Ta2VSb [Ama2, No. 40]
functional: r²SCAN
modulus of rigidity (G): 89.3 GPa
E-modulus: 232 GPa
Poisson's ratio ν: 0.30
calculated density: 12.9 g/cm3
modulus of hydrostatic compression: 193 GPa
universal elastic anisotropy index: 0.60

K2AgU3S8 [Cm]
functional: r²SCAN+rVV10
E_hull: 52 meV atom⁻¹
cohesive energy: 4.91 eV per atom
calculated density: 4.75 g/cm3
energy of formation including the spin-orbit interaction: -1.517 eV per atom

SrCuTaS4 [P21/m, No. 11]
functional: r²SCAN+rVV10
m_h* (5° from a*): 1.6 m_e
effective hole mass parallel to b: 2.9 m_e
m_h* (5° from c): 8.4 m_e

DySc2In3Te6 [C2/m, No. 12]
functional: r²SCAN+rVV10
NN Sc–Te separation: 2.95 Å
NN Dy–Te separation: 3.05 Å
NN In–Te separation: 3.29 Å

AgCrGeS3 [Cmcm, No. 63]
functional: r²SCAN
band gap pressure coefficient: -22.2 meV/GPa
calculated dE_g/d ln V: 1.13 eV
calculated V(∂E_g^dir/∂V): 0.74 eV
volume dependence of the magnetic moment, ∂ln m/∂ln V: 0.22
modulus of hydrostatic compression: 51.0 GPa

CeAg3I8 [R-3m, No. 166]
functional: r²SCAN+rVV10
centroid of the occupied I 5p PDOS (E_F = 0): -2.10 eV

CuSbS2 [P-1, No. 2]
functional: r²SCAN+rVV10
enthalpy of formation: -0.19 eV per atom
experiment: CuSbS2 (Pnma): formation enthalpy = -126.9 kJ/mol (powder, 298 K, EMF with a Cu+ solid electrolyte)

Sc8SbAs3Te4 [R-3m]
functional: r²SCAN
average interband ε₂ between 800 and 2500 nm: 6.6

NaAc2InTe4 [P2/m]
functional: r²SCAN+rVV10
average volume per atom: 37.9 A^3/atom

Ru2Zn2P [P4/mbm, No. 127]
functional: r²SCAN
plasma frequency: 4.03 eV
Fermi-surface rms average of v_F: 5.20 ×10⁵ m/s
resistivity–mean free path product (ρλ): 17.0 ×10⁻¹⁶ Ω m²
minimum plasma energy ħω_p: 2.48 eV
max. plasma freq.: 6.02 eV
ρ_0λ along the best axis: 7.78 ×10⁻¹⁶ Ω m²

LuSb2O4I [P4/mmm, No. 123]
functional: r²SCAN
basal-plane hole effective mass: 0.42 m_e

La2Ni8P [Amm2, No. 38]
functional: r²SCAN
density of electronic states at ε_F: 0.64 per eV per atom

Sr4AuN2 [Cmcm]
functional: r²SCAN+rVV10
λ_dip (reflectance): 530 nm
R at the reflectance dip: 31 %

In8Te12S3 [C2/c, No. 15]
functional: r²SCAN+rVV10
m_h* (6° from a*): 0.21 m_e
m_h* (6° from c): 0.71 m_e
effective hole mass parallel to b: 13 m_e

EuHgSn [P63mc, No. 186]
functional: r²SCAN
bulk modulus K: 48 GPa

CaAl2GeO6 [R-3]
functional: HSE06
calculated VBM–CBM gap: 6.61 eV

ordered Hf0.25Ti0.75N [Cmmm, No. 65]
functional: r²SCAN
modulus of rigidity (G): 189 GPa
E-modulus: 464 GPa
Poisson's ratio ν: 0.23
calculated density: 7.80 g/cm3
modulus of hydrostatic compression: 285 GPa
universal elastic anisotropy index: 0.15

SiSe2 [I4/mcm, No. 140]
functional: HSE06
calculated VBM–CBM gap: 2.51 eV
experiment: SiSe2 (phase not stated): band gap = 2.4 eV

Pt3Ag [R-3m, No. 166]
functional: r²SCAN
total DOS at the Fermi energy calculated with SOC: 1.05 per eV per atom

ZrPd3In2 [P-3m1, No. 164]
functional: r²SCAN
EFG V_zz (Zr): 0.84 ×10²¹ V/m²
Zr quadrupolar asymmetry parameter η_Q: 0.00
magnitude of e²qQ/h at the Zr site: 3.56 MHz
Zr NQR frequency ν_NQR (highest line): 1.07 MHz

K4Tl3Br8 [C2/m, No. 12]
functional: r²SCAN+rVV10
total spin mag. moment incl. SO coupling: 0.25 μB per formula unit

Na3Tl3PdBr8 [C2/m, No. 12]
functional: r²SCAN+rVV10
enthalpy of formation: -1.12 eV per atom

LaCuGa2 [Cmcm]
functional: r²SCAN
4s orbital population per Ga atom (occupied states): 1.1
centroid of the occupied Ga 4s PDOS (E_F = 0): -6.45 eV
4p orbital population per Ga atom (occupied states): 2.1
centroid of the occupied Ga 4p PDOS (E_F = 0): -2.69 eV

Hf6FeP2 [P-62m, No. 189]
functional: r²SCAN
net magnetic moment μ: 0.00 μB per atom